Calculated properties

[LDA] zinc dichloride (R-3m, No. 166), isolated sheet, 3L: EA = 3.96 eV
[PBE+D3(BJ)] Bi3SbSe2Te4 (Cm), sheet, 1 layer: ⟨d_NN⟩ = 2.975 Å, vertical distance between the top and bottom atoms = 7.420 Å, unit cell dimension a = 4.240 Å, b = 7.355 Å
[SevenNet-l3i5+D3(BJ) (machine-learned potential)] GaAlPSb (Cm, No. 8), v_{Sb}^0, biaxially strained by -1.5% in the (10-10) plane (ordered-cell indices), supercell of 36 atoms, chemical potentials of the pure elements: formation energy = 1.60 eV
[rev-vdW-DF2] lead dibromide (Cmce, No. 64) (remark: doubtful: a label or description may not fit the structure that was computed): unit cell dimension a = 4.463 Å, b = 7.526 Å, lattice constant c = 12.93 Å, mass density = 5.614 g/cm³, ⟨d_NN⟩ = 3.050 Å, avg. interlayer spacing = 6.463 Å; vs experiment: PbBr2 (Pnma): density = 6.66 g/cm³ (298 K)
[PBE] Na5C3N6 (Im-3m, No. 229), N_{C}^0, 28-atom supercell, referenced to the pure elements: formation energy = -0.25 eV
[HSE06@PBE] Sn2GeSiO8 (Cmm2): theoretical largest spacing between adjacent energy levels near the Fermi level = 3.345 eV, theoretical HOMO-LUMO gap = 3.345 eV
[revPBE] iron orthoniobate (Cmmm, No. 65) (remark: not the ground state): theoretical VBM–CBM gap = 0.00 eV; vs experiment: FeNbO4 (alloy, Pbcn): band gap = 2.08 eV (photoelectrochemical spectral response)
[PW91] rock-salt calcium telluride, (001) surface plane, d_slab = 15.7 Å: theoretical lowest direct bandgap = 1.608 eV
[LDA] In2TeS, sheet: theoretical VBM–CBM gap = 1.53 eV
[PBEsol] In4GaAs4Sb (R3m), (11-20) surface, 6.5 Å film: VBM depth below vacuum = 4.85 eV
[PBE] zinc metavanadate (C2, No. 5): unit cell dimension a = 10.23 Å, b = 3.656 Å, lattice constant c = 6.886 Å
[PBE] Pt4Ge3Si3 (P-6m2, No. 187), Pt_{i}^0, 30-atom simulation cell: maximum displacement of a host atom from its unrelaxed position = 0.247 Å